First-principles data

olivine Mg₂SiO₄ by DFT-r2SCAN => calculated band gap 5.66 eV; vs lab value: optical gap = 7.5 eV (forsterite, single crystal, onset of absorption, possibly excitonic, band gap may be higher, optical transmission)
trigonal Y₂O₂Se in P-3m1 by TASK => calculated band gap 3.55 eV
hexagonal Y₃Ir₂In₃ in P-62m by DFT-r2SCAN => calculated band gap 0.00 eV
LaRhTeO6 in P-31c by DFT-HSE06 => calculated band gap 4.15 eV
orthorhombic MgGaON in Pca2₁ by DFT-HSE06 => calculated band gap 3.43 eV
monoclinic InSb₂Se₃ in C2/m by DFT-HSE06 => calculated band gap 0.47 eV
LiNbO3-type ZnSnO3 in R3c by DD-r2SCANH with spin-orbit coupling => calculated band gap 4.19 eV; vs lab value: band gap = 3.4 eV
Dy2O3 in Ia-3 by DFT-HSE06 (remark: 4f levels left out) => calculated band gap 5.52 eV; vs lab value: band gap = 5.0 eV
trigonal AlGeTe₃ in P-31m by r2SCAN+D4 => calculated band gap 1.41 eV
orthorhombic CdAlON in Pmc2₁ by DFT-HSE06 => calculated band gap 1.92 eV
Mg2AsN3 in Cmc21, start: r²SCAN by GW (G₀W₀@r2SCAN) => calculated band gap 4.73 eV
cubic Sr₃BiN in Pm-3m by DFT-HSE06 => calculated band gap 0.92 eV; vs lab value: band gap = 0.89 eV (powder, diffuse reflectance)
CaV2O6 in C2/m by an optimally tuned hybrid => calculated band gap 5.23 eV
double perovskite Ba₂CaTeO₆ by DFT-HSE06 => calculated band gap 5.35 eV
monoclinic SrCaLaBiO₆ in Pc by DD-r2SCANH with spin-orbit coupling => calculated band gap 4.91 eV
orthorhombic NaMoN₂ in Pbca by DFT-HSE06 => calculated band gap 0.00 eV
trigonal MoSeS in P-3m1 by HSE06+D3 => calculated band gap 1.01 eV; vs lab value: MoSeS (P3m1): band gap = 1.96 eV (film, 1 layer, 13 K, scanning tunnelling spectroscopy)
orthorhombic KCu₂TaSe₄ in Ama2 by DFT-HSE06 => calculated band gap 2.55 eV
tetragonal Rb₄ZrTe₄ in P4₂/nmc by DFT-HSE06 => calculated band gap 3.05 eV
hexagonal antiperovskite Ba₃BiN by rev-vdW-DF2 => calculated band gap 0.77 eV
monoclinic NdBr₂Cl in Pm by DFT-HSE06 (remark: 4f levels left out) => calculated band gap 4.66 eV
Al2GeSe in I-42d by DFT-HSE06 => calculated band gap 1.79 eV
NiPdGe in P-62m by DFT-r2SCAN => calculated band gap 0.00 eV
monoclinic BaCuInF₇ in C2/c by DFT-HSE06 => calculated band gap 5.25 eV
tetragonal InSI in I4₁/a by DFT-HSE06 => calculated band gap 2.86 eV
rhombohedral K₄BeP₂ in R-3m by TASK => calculated band gap 3.45 eV
monoclinic MgNiGe₂O₆ in C2/c by r2SCAN+U => calculated band gap 3.03 eV
orthorhombic Sr₃MoN₄ in Pbca by DFT-HSE06 => calculated band gap 3.28 eV
monoclinic Ca₃V₂O₈ in C2/m by DFT-HSE06 => calculated band gap 5.16 eV; vs lab value: Ca3V2O8 (R3c): optical gap = 3.5 eV (fundamental absorption boundary, optical absorption)
reidite (ZrSiO₄) by DD-r2SCANH with spin-orbit coupling => calculated band gap 7.01 eV; vs lab value: ZrSiO4 (body-centred tetragonal, I41/amd): band gap = 6.5 eV (approximate)
BaCo2(PO4)2 in P-3 by r2SCAN+U => calculated band gap 4.01 eV
CdInAlSe4 in I-4 by r2SCAN+rVV10 => calculated band gap 1.91 eV